Within DFT-PBE, Co (cobalt metal) in Fm-3m, #225 is found to have a c12 of 164.6 GPa, a c44 of 145.8 GPa, a largest local spin magnetic moment μ_spin of 1.773 μ_B, a ν_VRH of 0.284, a longitudinal acoustic velocity (polycrystalline average) of 6.202 km s⁻¹ and a speed of sound (shear waves, polycrystal) of 3.405 km s⁻¹. Measurements on Co (Fm-3m) find a C12 of 160 GPa (298 K), a C44 of 92 GPa (298 K) and a Poisson's ratio of 0.337 (β (fcc), 298 K). Measurements on Co (cubic close-packed (fcc), nanocrystalline, Fm-3m) find an ordered moment of 1.8 μB (film, 21.6 nm, for Co, 300 K, SQUID magnetometry). Measurements on Co (fcc + hcp) find a transverse speed of sound of 2.98 km/s (polycrystal, cast, mixed 33% fcc and 67% hcp). Measurements on Co (hcp, P63/mmc) find a longitudinal speed of sound of 5730 m/s (293 K). Within DFT-r2SCAN, alpha-elemental iron is found to have a c12 of 157.4 GPa, a c44 of 99.49 GPa, a largest local spin magnetic moment μ_spin of 2.716 μ_B, a ν_VRH of 0.337, a longitudinal acoustic velocity (polycrystalline average) of 5.854 km s⁻¹ and a speed of sound (shear waves, polycrystal) of 2.904 km s⁻¹. Experiment gives Fe (Im-3m) a C12 of 141 GPa (α, bcc, single crystal, 298 K), a C44 of 116 GPa (α, 298 K), an ordered moment of 2.2 μB (bcc, for Fe, 0 K, neutron diffraction), a Poisson's ratio of 0.29 (α, bcc), a longitudinal speed of sound of 5.9 km/s (isotropic material) and a transverse speed of sound of 3240 m/s (298 K, Armco iron). Within DFT-PBE, fcc nickel is found to have a c12 of 159.2 GPa, a c44 of 132.6 GPa, a largest local spin magnetic moment μ_spin of 0.714 μ_B, a ν_VRH of 0.290, a longitudinal acoustic velocity (polycrystalline average) of 6.074 km s⁻¹ and a speed of sound (shear waves, polycrystal) of 3.301 km s⁻¹. As measured, it has a C12 of 151 GPa, a C44 of 124.7 GPa (fcc), an ordered moment of 0.6 μB (fcc, for Ni, 0 K, neutron diffraction), a Poisson's ratio of 0.31 (fcc, 298 K), a longitudinal speed of sound of 6.04 km/s (polycrystal, 295 K) and a transverse speed of sound of 2990 m/s (polycrystal, unmagnetized).